- Mg2CdZnS4 (Pm), P substituting for S (next to 3 Mg and 1 Zn), 1 in 16: PBE0 (remark: doubtful) calculated largest energy gap near the Fermi level 1.776 eV, net spin magnetization integrated over the cell 1 μ_B
- Ga<sub>3</sub>ScC<sub>3</sub> (P6<sub>3</sub>/mmc), neutral hydrogen at an interstitial site, 56 atoms per supercell: DFT-PBE calculated largest energy gap near the Fermi level 0.389 eV, calculated energy gap between occupied and unoccupied states 0.000 eV
- Mo<sub>2</sub>SSe<sub>3</sub> (P-6m2): r2SCAN+rVV10 calculated largest energy gap near the Fermi level 0.436 eV, calculated energy gap between occupied and unoccupied states 0.436 eV
- W<sub>2</sub>ZnCdO<sub>8</sub> (P2), neutral oxygen vacancy (site 1 of 4), 24 atoms per supercell: HSE06@PBE calculated largest energy gap near the Fermi level 2.406 eV, calculated energy gap between occupied and unoccupied states 2.406 eV
- Cu2GaAlSe4 (I-4): DFT-PBE calculated largest energy gap near the Fermi level 0.600 eV, calculated energy gap between occupied and unoccupied states 0.600 eV [expt.: CuAl0.5Ga0.5Se2 (alloy): band gap = 2.21 eV (single crystal, 10 K, from A exciton series, wavelength-modulated reflectivity)]
- LuYLa<sub>2</sub>O<sub>6</sub> (P3m1), neutral lutetium-on-lanthanum antisite defect (site 1 of 2), 30 atoms per supercell: HSE06@PBE calculated largest energy gap near the Fermi level 5.835 eV, calculated energy gap between occupied and unoccupied states 5.835 eV
- Bi<sub>2</sub>Sb<sub>2</sub>Se<sub>3</sub>Te<sub>3</sub> (Cm), lead substitutional on bismuth (next to 6 Se), substitution level 1/6: PBEsol+D3 (remark: doubtful: the k-points may have missed a band edge, or a crossing of bands) calculated largest energy gap near the Fermi level 0.272 eV, calculated energy gap between occupied and unoccupied states 0.000 eV
- ZnCdSe<sub>2</sub> (P-4m2), magnesium substitutional on zinc, substitution level 1/8: HSE06@PBE calculated largest energy gap near the Fermi level 1.788 eV, calculated energy gap between occupied and unoccupied states 1.788 eV [expt.: undoped ZnCdSe2 (alloy, F-43m): band gap = 2.1 eV (experimental value quoted from Adachi's 2009 compilation)]
- PtS (P4<sub>2</sub>/mmc), neutral copper at an interstitial site, -1% biaxial strain in the (001) plane, 32-atom supercell: DFT-PBE calculated largest energy gap near the Fermi level 0.262 eV, calculated energy gap between occupied and unoccupied states 0.000 eV [expt.: undoped PtS (P42/mmc): optical gap = 0.8 eV (298 K)]
- Sc7InN8 (C2/m), Y substituting for Sc (site 4 of 4), 1 in 21: PBE0 calculated largest energy gap near the Fermi level 2.061 eV, calculated energy gap between occupied and unoccupied states 2.061 eV
- MoWSe<sub>2</sub>Te<sub>2</sub> (P3m1): PBE0@PBE calculated largest energy gap near the Fermi level 1.702 eV, calculated energy gap between occupied and unoccupied states 1.702 eV
- CeOS (P3m1): PBE0 calculated largest energy gap near the Fermi level 1.505 eV, calculated energy gap between occupied and unoccupied states 1.505 eV
- alpha-quartz BeF<sub>2</sub>: DFT (LDA) calculated largest energy gap near the Fermi level 8.255 eV, calculated energy gap between occupied and unoccupied states 8.255 eV
- NbBiLi<sub>2</sub>O<sub>6</sub> (R-3): DFT-PBE calculated largest energy gap near the Fermi level 1.224 eV, calculated energy gap between occupied and unoccupied states 1.224 eV
- Au<sub>4</sub>CaSrO<sub>8</sub> (I-4), chlorine substitutional on oxygen (site 2 of 2), x_Cl = 6.25%: SCAN calculated largest energy gap near the Fermi level 1.544 eV, calculated energy gap between occupied and unoccupied states 0.000 eV
- SnF<sub>4</sub> (I4/mmm): DFT-HSE06 calculated largest energy gap near the Fermi level 5.663 eV, calculated energy gap between occupied and unoccupied states 5.663 eV
- Li<sub>2</sub>PNO<sub>6</sub> (R32), platinum substitutional on lithium, x_Pt = 12.5%: DFT-r2SCAN (remark: doubtful) calculated largest energy gap near the Fermi level 1.095 eV
- Al<sub>2</sub>O<sub>3</sub> (Pbcn), neutral oxygen vacancy (site 2 of 2), 40 atoms per supercell: r2SCAN0 calculated largest energy gap near the Fermi level 5.634 eV, calculated energy gap between occupied and unoccupied states 5.634 eV [expt.: undoped Al2O3 (phase not stated): band gap = 8.86 eV]
- HfO2 (P42/nmc): DFT-PBEsol calculated largest energy gap near the Fermi level 4.575 eV, calculated energy gap between occupied and unoccupied states 4.575 eV [expt.: HfO2 (phase not stated): band gap = 5.68 eV]
- MgHgS2 (R3m), neutral Mg vacancy, 28-atom cell: DFT-PBEsol (remark: doubtful: the moment doesn't fit the electron count, so bands are partly filled on this k-mesh) calculated largest energy gap near the Fermi level 0.836 eV, calculated energy gap between occupied and unoccupied states 0.000 eV
- VNbO<sub>5</sub> (Pnma), tin substitutional on vanadium, substitution level 1/4: DFT-HSE06 calculated largest energy gap near the Fermi level 2.140 eV, calculated energy gap between occupied and unoccupied states 0.000 eV
- GeS, neutral germanium vacancy in a sheet, 32 atoms per supercell: HSE06@PBE calculated largest energy gap near the Fermi level 2.042 eV, calculated energy gap between occupied and unoccupied states 0.622 eV
- TiCs<sub>2</sub>F<sub>6</sub> (P-3m1), oxygen substitutional on fluorine, x_O = 5.56%: DFT-PBEsol calculated largest energy gap near the Fermi level 2.839 eV, calculated energy gap between occupied and unoccupied states 0.833 eV
- WMo3S7Se (P3m1), neutral S vacancy (site 2 of 7), 48-atom cell: PBE+D3(BJ) calculated largest energy gap near the Fermi level 0.468 eV, calculated energy gap between occupied and unoccupied states 0.468 eV